How well do first-principles methods describe Rb2AgBr3 (Pnma)?

Bulk modulus: calculated: r²SCAN+rVV10 18.1 GPa | measured: 17.5 GPa (single crystal, 293 K, single-crystal X-ray diffraction in a diamond anvil cell)